Within rev-vdW-DF2, skutterudite CoAs3 (space group Im-3) is found to have a bulk modulus of 117 GPa. In the lab, it shows a bulk modulus of 101 GPa (skutterudite). hexagonal CsMnBr₃ (space group P6₃/mmc) was studied in r²SCAN+D4, where its bulk modulus equals 17 GPa. tetragonal TiBe₁₂ (space group I4/mmm) was studied in LAK, where its bulk modulus equals 130 GPa. In experiments on it, the bulk modulus is 123 GPa. Th3P4-type La₃S₄ was studied in optB88-vdW, where its bulk modulus equals 79 GPa. Experimentally, La3S4 (I-43d) has a bulk modulus of 71.3 GPa (experimental value quoted in Table 1). Within vdW-DF3-opt2, dimorphite (As₄S₃) is found to have a bulk modulus of 12 GPa. Experiment gives it a bulk modulus of 17 GPa (dimorphite, isothermal, static compression). Within HSE06, Reuss's bound, as under hydrostatic pressure, orthorhombic KCN (space group Pmmn) is found to have a bulk modulus of 16 GPa. Measurements on KCN (NaCl type, Fm-3m) find a bulk modulus of 14.3 GPa. Within r²SCAN+rVV10, NbRh3 (space group Pm-3m) is found to have a bulk modulus of 283 GPa. hexagonal ReB2 (space group P63/mmc) was studied in rev-vdW-DF2, where its bulk modulus equals 343 GPa. When it is measured, the bulk modulus is 334 GPa. gillespite I (BaFeSi₄O₁₀) was studied in BEEF-vdW, Reuss's bound, as under hydrostatic pressure, where its bulk modulus equals 76 GPa. In the lab, it shows a bulk modulus of 62 GPa (gillespite I (tetragonal), single crystal, isothermal, static compression). Within BEEF-vdW, C15 NbCr2 (space group Fd-3m) is found to have a bulk modulus of 225 GPa. Measurements on it find a bulk modulus of 229.4 GPa (experiment quoted from Chu et al. 1995). zinc-blende HgSe was studied in r²SCANh, where its bulk modulus equals 52 GPa. Experimentally, HgSe (F-43m) has a bulk modulus of 50 GPa. Within PET-OMat, Reuss's bound at 300 K, on a structure that the potential relaxed and DFT didn't, cubic LaB₆ (space group Pm3̄m) is found to have a bulk modulus of 173 GPa. When it is measured, the bulk modulus is 170 GPa (single crystal, 200 K, ultrasonic). B1 NbC was studied in vdW-DF2, where its bulk modulus equals 259 GPa. Measurements on it find a bulk modulus of 320 GPa (298 K, isothermal). Within vdW-DF-cx, Reuss's bound, as under hydrostatic pressure, bismuthinite (Bi₂S₃) is found to have a bulk modulus of 40 GPa. Experimentally, it has a bulk modulus of 38.9 GPa (powder, pressure-volume equation of state). α-Y was studied in HSE06+D3, where its bulk modulus equals 44 GPa. In the lab, it shows a bulk modulus of 41.2 GPa (hexagonal). rhombohedral Bi₂MnTe₄ (space group R3̄m) was studied in BEEF-vdW, where its bulk modulus equals 18 GPa. Ti5Si3 (space group P63/mcm) was studied in SCAN, where its bulk modulus equals 149 GPa. Experiment gives it a bulk modulus of 140 GPa (single crystal, Hill average of elastic constants measured by resonance). orthorhombic BeAl₂O₄ (space group Pnma) was studied in revPBE+D3, where its bulk modulus equals 222 GPa. As measured, BeAl2O4 (Pnma) has a bulk modulus of 242 GPa (chrysoberyl, single crystal, isothermal, pressure derivative assumed 4, static compression). scheelite LiLuF₄ was studied in BLYP, where its bulk modulus equals 79 GPa. In experiments on LiLuF4 (I41/a), the bulk modulus is 85 GPa (tetragonal I4_1/a, Birch-Murnaghan fit to experimental P-V data). AlB2-type TaB₂ was studied in HSE06+D3, where its bulk modulus equals 346 GPa. In the lab, it shows a bulk modulus of 336.3 GPa (AlB2-type hexagonal, powder, equation of state from high-pressure X-ray diffraction). Within HSE06+D3, NbN (space group Fm-3m) is found to have a bulk modulus of 372 GPa. Experimentally, it has a bulk modulus of 319 GPa (on a polycrystal). Within BLYP, Reuss's bound, as under hydrostatic pressure, CeNiC2 (space group Amm2) is found to have a bulk modulus of 111 GPa. Within vdW-DF-cx, Reuss's bound, as under hydrostatic pressure, YBCO (Ba2YCu3O7) is found to have a bulk modulus of 125 GPa. Experimentally, it has a bulk modulus of 106 GPa (powder, 0 K, ultrasonic pulse-echo). Within PBEsol, Reuss's bound at 300 K, on the crystal relaxed again in that, orthorhombic Ni₃V₂O₈ (space group Cmce) is found to have a bulk modulus of 144 GPa. Measurements on it find a bulk modulus of 139 GPa (orthorhombic kagome staircase, 300 K, high-pressure synchrotron powder XRD).